Calculated properties

DFT (PBE) predicts that a N dopant on an O site (N_O) in hafnium oxide HfO2 [P4_2/nmc, #137] (doped with 6.25% nitrogen and biaxially strained by +1% in the (001) plane) has a unit-cell parameter a of 3.639 Å, a c of 5.181 Å, an average of the 2 shortest interatomic distances from the doping site of 2.090 Å and a volume change per atom of -0.395 %.
DFT (PBEsol) gives a Si dopant on an Al site (Si_Al) in Ga3AlAsP2Sb [Aem2, #39] (1-in-4 replacement) a unit-cell parameter a of 8.008 Å, a lattice parameter b of 8.102 Å, a c of 11.14 Å, an average of the 4 shortest interatomic distances from the doping site of 2.342 Å and a volume change per atom of -0.495 %.
DFT (PBE) predicts that a Sb dopant on a Se site (Sb_Se) (site 4 of 10) in Cd8Zn3HgS2Se10 [P1, #1] (1-in-10 replacement) has a unit-cell parameter a of 8.210 Å, a lattice parameter b of 8.448 Å, a c of 11.21 Å, an average of the 4 shortest interatomic distances from the doping site of 2.701 Å and a volume change per atom of 1.651 %.
DFT (r2SCAN) gives a Sb dopant on a Ge site (Sb_Ge) (site 3 of 3) in Ge3SiO8 [Pmmm, #47] (1-in-12 replacement) a unit-cell parameter a of 2.862 Å, a lattice parameter b of 6.202 Å, a c of 6.245 Å and a volume change per atom of 3.192 %.
DFT (PBEsol) gives the lanthanum rhodium silicide LaRhSi3 [I4mm, #107] a unit-cell parameter a of 4.248 Å, a c of 9.807 Å, a density ρ of 6.119 g cm⁻³, a nearest-neighbor distance averaged over all atoms of 2.525 Å and a shortest interatomic distance d_min of 2.374 Å. Measurements on LaRhSi3 (I4mm) find a = 4.269, c = 9.829 Å (BaNiSn3 type, powder x-ray diffraction).
DFT (PBEsol) predicts that a N dopant on an O site (N_O) (4-fold site) in mercury zinc oxide HgZnO2 [R3m, #160] (7.14% N-doped) has a unit-cell parameter a of 3.317 Å, a c of 17.76 Å, an average of the 4 shortest interatomic distances from the doping site of 1.997 Å and a volume change per atom of -0.426 %.
DFT (PBEsol) gives a Te dopant on a Se site (Te_Se) in sulvanite-type Cu3VSe4 (1-in-16 replacement) a unit-cell parameter a of 5.535 Å, an average of the 4 shortest interatomic distances from the doping site of 2.534 Å and a volume change per atom of 1.023 %.
DFT (LDA) predicts that a C dopant on a N site (C_N) (site 3 of 3) in gallium scandium nitride GaSc5N6 [P-3m1, #164] (4.17% C-doped) has a unit-cell parameter a of 3.130 Å, a c of 15.10 Å, an average of the 6 shortest interatomic distances from the doping site of 2.168 Å and a volume change per atom of 0.495 %.
DFT (PBEsol) predicts that a Zr dopant on a Ta site (Zr_Ta) in lithium tantalum niobium oxide Li2TaNbO6 [R3, #146] (1-in-4 replacement) has a unit-cell parameter a of 5.149 Å, a c of 13.88 Å, an average of the 6 shortest interatomic distances from the doping site of 2.080 Å and a volume change per atom of 1.214 %.
DFT (PBEsol) predicts that the scandium indium nitride Sc4InN5 [I4/m, #87] has a unit-cell parameter a of 7.140 Å and a c of 4.502 Å.
DFT (PBE) predicts that calcite-type CdCO3 has a unit-cell parameter a of 5.013 Å, a c of 16.63 Å, a density ρ of 4.746 g cm⁻³, a nearest-neighbor distance averaged over all atoms of 1.507 Å and a mean bond length at the Cd site for 6-fold coordination of 2.339 Å. Experiment gives CdCO3 (R-3c) a = 4.92, c = 16.296 Å (X-ray powder diffraction) and a density of 4.96 g/cm³ (otavite, synthetic).
PBE+D3(BJ) gives a Bi dopant on a Sn site (Bi_Sn) (site 4 of 4) in Sn4GeS5Se5 [P3m1, #156] (8.33% Bi-doped) a unit-cell parameter a of 3.712 Å, a c of 29.39 Å, an average of the 6 shortest interatomic distances from the doping site of 2.831 Å and a volume change per atom of 0.707 %.
DFT (PBEsol) gives SnGe7C4 [Cm] a unit-cell parameter a of 13.38 Å, a lattice parameter b of 3.478 Å and a c of 8.569 Å.
DFT (PBEsol) gives a Ge dopant on a Si site (Ge_Si) in epsilon-CoSi (1-in-16 replacement) a unit-cell parameter a of 4.398 Å, an average of the 13 shortest interatomic distances from the doping site of 2.550 Å and a volume change per atom of 0.801 %.
rev-vdW-DF2 predicts that SnGe3S4 [Pm, #6] has a unit-cell parameter a of 4.287 Å, a lattice parameter b of 3.767 Å, a c of 10.76 Å, a density ρ of 4.443 g cm⁻³, a nearest-neighbor distance averaged over all atoms of 2.483 Å and a mean bond length at the S site for 3-fold coordination of 2.523 Å.
DFT (PBE) gives an Ag dopant on a Ni site (Ag_Ni) in cobalt nickel silicide CoNiSi4 [P4/mmm, #123] (1-in-4 replacement) a unit-cell parameter a of 3.851 Å, a c of 5.480 Å, an average of the 8 shortest interatomic distances from the doping site of 2.511 Å and a volume change per atom of 4.238 %.
DFT (PBEsol) gives the cesium oxide CsO [Immm, #71] a unit-cell parameter a of 4.289 Å, a lattice parameter b of 6.359 Å, a c of 7.446 Å, a density ρ of 4.870 g cm⁻³, a nearest-neighbor distance averaged over all atoms of 2.205 Å and a mean bond length at the Cs site for 6-fold coordination of 2.972 Å. In experiments on CsO (Immm), a = 4.322 Å (experimental cell quoted beside DFT, on the paper's own axes) and the density is 4.74 g/cm³ (powder, X-ray density).
DFT (PBE) predicts that Hf3TiC2N2 [P4mm, #99] has a unit-cell parameter a of 3.217 Å, a c of 9.054 Å, a density ρ of 11.26 g cm⁻³, a nearest-neighbor distance averaged over all atoms of 2.200 Å and a shortest interatomic distance d_min of 2.103 Å.
DFT (r2SCAN) predicts that a S dopant on a Sb site (S_Sb) in In3PAsSb [Cm, #8] (25% S-doped) has a unit-cell parameter a of 14.46 Å, a lattice parameter b of 4.352 Å, a c of 6.168 Å, an average of the 4 shortest interatomic distances from the doping site of 2.690 Å and a volume change per atom of -1.088 %.
DFT (PBE) gives Lu substituting for Er in ErYFe4 [F-43m] (1 in 4) a unit-cell parameter a of 7.224 Å, an average of the 16 shortest interatomic distances from the doping site of 3.018 Å and a volume change per atom of -0.391 %.
PBE+D3(BJ) gives arsenolamprite (As) a unit-cell parameter a of 3.745 Å, a lattice parameter b of 10.82 Å, a c of 4.290 Å, a density ρ of 5.726 g cm⁻³, a nearest-neighbor distance averaged over all atoms of 2.484 Å and a mean interlayer spacing ⟨d⟩ of 5.410 Å. In experiments on As (Cmce), a = 3.65, b = 11, c = 4.47 Å (diffraction, on the paper's own axes) and the density is 5.577 g/cm³ (arsenolamprite (orthorhombic, black phosphorus type), calculated from X-ray cell, natural mineral).
DFT (r2SCAN) predicts that intermetallic TiTaRu2 [P4/mmm, #123] has a unit-cell parameter a of 3.104 Å and a c of 6.261 Å.
PBE+D3(BJ) gives berndtite (SnS2) [P-3m1, #164] a unit-cell parameter a of 3.667 Å and a c of 5.800 Å. Experimentally, it has a = 3.652, c = 5.902 Å (single crystal, vapor transport, 5% excess sulfur, X-ray diffraction).
DFT (PBEsol) predicts that a Cd dopant on a Mg site (Cd_Mg) (site 2 of 3) in magnesium zinc oxide MgZnO2 [Cm, #8] (1-in-6 replacement) has a unit-cell parameter a of 17.04 Å, a lattice parameter b of 3.288 Å, a c of 5.221 Å, an average of the 4 shortest interatomic distances from the doping site of 2.168 Å and a volume change per atom of 2.729 %.
DFT (PBE) gives a Ta dopant on a Zr site (Ta_Zr) (site 2 of 2) in hafnium zirconium oxide HfZr3O8 [P-4m2, #115] (16.7% Ta-doped) a unit-cell parameter a of 3.614 Å, a c of 10.48 Å, an average of the 4 shortest interatomic distances from the doping site of 1.981 Å and a volume change per atom of -0.468 %.
PBE+D3(BJ) gives MoSTe [P-3m1, #164] (-0.8% biaxial strain in the (0001) plane, indexed on the ordered cell) a unit-cell parameter a of 3.292 Å and a c of 12.99 Å.
DFT (r2SCAN) predicts that an As dopant on a Ge site (As_Ge) (site 1 of 3) in Sn5SiGe6 [P31m, #157] (1-in-18 replacement) has a unit-cell parameter a of 7.396 Å, a c of 6.981 Å, an average of the 4 shortest interatomic distances from the doping site of 2.671 Å and a volume change per atom of 0.718 %.
PBE+D3(BJ) predicts that a vanadium dopant on a Nb site (site 2 of 3) in TaNb3S4Se4 [P3m1, #156] (1-in-9 replacement) has a unit-cell parameter a of 3.354 Å, a c of 23.94 Å, an average of the 6 shortest interatomic distances from the doping site of 2.512 Å and a volume change per atom of -0.615 %.
DFT (PBEsol) gives NiAl5 [C2/m] (under +4.5% of biaxial strain in the (001) plane ({111} on the underlying cubic axes)) a unit-cell parameter a of 4.927 Å, a lattice parameter b of 8.696 Å and a c of 4.581 Å.
DFT (PBEsol) gives intermetallic MnFe3 [R-3m, #166] (remark: doubtful) a unit-cell parameter a of 2.416 Å, a c of 23.68 Å, a density ρ of 9.259 g cm⁻³, a nearest-neighbor distance averaged over all atoms of 2.413 Å and a shortest interatomic distance d_min of 2.412 Å.
DFT (PBE) predicts that the scandium gallium oxide ScGaO3 [C2/m, #12] has a unit-cell parameter a of 12.98 Å, a lattice parameter b of 3.198 Å, a c of 6.013 Å, a density ρ of 4.433 g cm⁻³, a nearest-neighbor distance averaged over all atoms of 1.909 Å and a conventional unit-cell parameter β of 102.4 deg.
DFT (PBE) predicts that a C dopant on a N site (C_N) (next to 3 In and 1 Sc) in scandium indium nitride ScInN2 [P3m1, #156] (biaxial ε∥ = +3.6% on (0001), doping level 1/18) has a unit-cell parameter a of 3.694 Å, a c of 5.235 Å, an average of the 4 shortest interatomic distances from the doping site of 2.211 Å and a volume change per atom of 0.370 %.